Simulation summary

Calculations on CaGe(BO₃)₂ in R-3 with HSE06 hybrid DFT yield a calculated band gap Eg of 6.7 eV.

Calculations on defect chalcopyrite MnGa₂Se₄ with HSE06 hybrid DFT yield a calculated band gap Eg of 2.7 eV. When it is measured, the band gap is 2.5 eV (single crystal, 298 K, optical absorption edge).

With HSE06 hybrid DFT, we obtain for Ca₃(BO₃)As in P6₃/mmc a calculated band gap Eg of 3.0 eV.

With HSE06 hybrid DFT, we obtain for cubic RbGeI₃ a calculated band gap Eg of 0.8 eV.

With r²SCAN+rVV10, we obtain for Cd₂SnO₄ in Pbam a calculated band gap Eg of 1.1 eV.

With HSE06 hybrid DFT, we obtain for SmHO in P4/nmm (remark: 4f levels left out) a calculated band gap Eg of 3.0 eV.

With HSE06 hybrid DFT, we obtain for Ca₅B₄TeO₁₄ in P4/mnc a calculated band gap Eg of 4.8 eV.

Calculations on NaBH4 in Pnma with r2SCAN meta-GGA yield a calculated band gap Eg of 7.1 eV.

Calculations on InN with r2SCAN meta-GGA yield a calculated band gap Eg of 0.1 eV. In the lab, it shows a band gap of 0.7 eV (photoluminescence).

Calculations on AgBr₂Cl in P2₁/m with r2SCAN meta-GGA yield a calculated band gap Eg of 1.1 eV.

With HSE06 hybrid DFT, we obtain for NaZnP in P4/nmm a calculated band gap Eg of 1.8 eV.

With HSE06 hybrid DFT, we obtain for BaAl₂H₈ in R-3m a calculated band gap Eg of 4.8 eV.

Calculations on BaLaZnRuO₆ in P1 with HSE06 hybrid DFT yield a calculated band gap Eg of 2.6 eV.

Calculations on SrZrTeO₆ in P312 with an optimally tuned hybrid with spin-orbit coupling yield a calculated band gap Eg of 5.6 eV.

Calculations on Ti6Ga2N in P4/mmm with r2SCAN meta-GGA yield a calculated band gap Eg of 0.0 eV.

With HSE06 hybrid DFT, we obtain for BaAl₂Te₄ in P4/nbm a calculated band gap Eg of 2.3 eV.